Computed values

At the WC level, ordered Ca2Sb0.5As0.5 (I4mm, #107) (remark: doubtful: it includes the strain energy of another functional's geometry) shows a formation enthalpy of -0.93 eV atom⁻¹.

At the PET-OMat-S (machine-learned potential) level, ordered TiSSe0.5Te0.5 (P3m1, #156) (remark: doubtful: it includes the strain energy of another functional's geometry) shows a formation enthalpy of -1.09 eV atom⁻¹.

According to GGA-PBE, PX-phase lead titanate (uniaxial strain ε = -1% along [110]) has a cell volume per atom of 15.2 Å³/atom. Experimentally, unstrained PbTiO3 (I4/m) has a volume of 14.65 Å³/atom (293 K, diffraction).

According to DFT-LDA, ordered ScIn0.5Al0.5O3 (R3, #146) has a cell volume per atom of 10.8 Å³/atom.

At the GGA-PBEsol level, ordered Ga0.25Sc0.75N (C2/m, #12) shows a mean distance d_avg of the 6 nearest atoms from the Ga site of 2.193 angstrom.

At the GGA-PBE level, LiScO2 (lithium scandate) (P-6m2, #187) shows a calculated minimum direct energy gap of 3.061 eV.

According to PET-MAD-S 1.6 (machine-learned potential), InGaPSb (P3m1) (+1% biaxial strain in the (0001) plane) has a cell volume per atom of 27.8 Å³/atom.

According to DFT-LDA, BaSrSnTiO6 (Pmmm) (remark: doubtful: it includes the strain energy of another functional's geometry) has a formation enthalpy of -3.03 eV atom⁻¹.

According to PBE+D3(BJ), TiMoSe4 (titanium molybdenum selenide) (P-6m2, #187) (uniaxial strain ε = -0.75% along [0001]) has a strain energy E_s of 0.211 meV per atom and a uniaxial tensile stress (negative in compression) of -0.440 GPa.

According to GFN1-xTB (tight binding), ordered Sn0.5Ge0.5 (F-43m, #216) (at a pressure of 3 GPa) has a cell volume per atom of 27.1 Å³/atom.

At the GGA-PBE level, Cs2SnClI5 (I4mm, #107) (at a pressure of 4 GPa) shows a cell parameter a of 7.798 angstrom, a c lattice constant of 10.83 angstrom, a ρ of 5.320 g/cm3, a mean distance to the closest neighbouring atom of 2.991 angstrom, a min. Cs–1NN distance of 3.862 angstrom and a distance from cesium to the furthest atom in its first coordination sphere of 3.902 angstrom.

According to GGA-PBE, hexagonal tungsten carbide (P-6m2, #187) (at a pressure of 4 GPa) has a mean density of states in a window of roughly ±0.2 eV centred on E_F of 0.143 states/eV per atom, an intraband plasma frequency ω_p (isotropic average) of 3.176 eV, a Drude plasma frequency for light polarized in the basal plane of 3.197 eV, a bare c-axis plasma frequency ω_p,c of 3.134 eV, a mean ρ_0 × λ over crystal directions of 26.28 10⁻¹⁶ Ω m² and a basal-plane ρλ of 25.00 10⁻¹⁶ Ω m².

According to RPBE, ordered InGa0.5Al0.5O3 (R3, #146) (at a pressure of 4 GPa) has a hole effective mass (harmonic mean over directions) of 1.990 m_0.

At the GGA-PBE level, bcc Fe (Im-3m) (+3% biaxial strain in the (001) plane, other dimensions held) shows a mean density of states in a window of roughly ±0.2 eV centred on E_F of 1.041 states/eV per atom, an average Fermi velocity of 3.630 10⁵ m/s, a DOS spin polarization near E_F of 33.16 %, a largest local magnetic moment (spin contribution) of 2.278 μ_B, a strain energy E_s of 25.33 meV per atom and an avg. in-plane stress (+ = tension) of 10.67 GPa. Measurements on unstrained Fe (α, Im-3m) find an ordered moment of 2.175 μB (for Fe, 300 K, spin moment).

At the PW91 level, Ti3Cu2Ru (Pmmn) shows a mean density of states in a window of roughly ±0.4 eV centred on E_F of 0.931 states/eV per atom.

At the GGA-PBE level, HgTe (mercury telluride) (F-43m, #216) (at a pressure of 4 GPa) shows a cell parameter a of 6.446 angstrom, a ρ of 8.140 g/cm3, a mean distance to the closest neighbouring atom of 2.791 angstrom, a min. Hg–1NN distance of 2.791 angstrom, a distance from mercury to the furthest atom in its first coordination sphere of 2.791 angstrom and a (V − V_0)/V_0 of -8.701 %. When HgTe (F-43m) at ambient pressure is measured, the density is 8.17 g/cm³. When HgTe (coloradoite, cubic, F-43m) at ambient pressure is measured, a = 6.46 Å.